Simulation summary

crystal	symmetry	case	lab value	functional	result
Al5AgSeS7	R3m	-	-	r2SCAN	formation energy per atom -1.1 eV per atom
AsBiLa2	#227	-	-	PBEsol	V/N 32 Å³ per atom
Ge3Se2Sn2Te3	#44	-1.5% [001] uniaxial strain	-	r2SCANh	calculated minimum direct energy gap 0.449 eV
Cu3Ag3In2	R-3m	+1.5% biaxial strain in the (10-10) plane	-	PET-OMat-S (machine-learned potential)	V/N 17 Å³ per atom
K3ClBr2	P-3m1	-	-	evGW0@r2SCAN	calculated VBM–CBM gap 7.8 eV
FNa3O4Se	#140	-	-	SevenNet-0 (machine-learned potential)	V/N 14 Å³ per atom
wurtzite ZnTe	P63mc	-	ZnTe (P63mc): band gap 2.3 eV (nanostructure, micro-photoluminescence of single nanowires at room temperature)	HSE06	calculated minimum direct energy gap 2.286 eV
B2NP	-	two-dimensional crystal	-	PBEsol	VBM depth below vacuum 5.5 eV
Bi2KOP2Rb	#107	-	-	r2SCAN	formation energy per atom -0.4 eV per atom
europium cobalt antimonide EuCo4Sb3	#123	-	-	PBEsol	crystallographic density Dx 8.823 g/cm3; average nearest-neighbor distance 2.548 Å; a 4.105 Å; lattice constant c 8.411 Å; Sb-site bond distance averaged over the first neighbor shell 2.459 Å
Cd2S3Se3Zn4	#156	-	-	PBEsol	calculated VBM–CBM gap 0.6 eV
nickel chromium titanium oxide NiCr2TiO6	#146	-	-	rigid-ion Morse (force field)	bulk modulus 212 GPa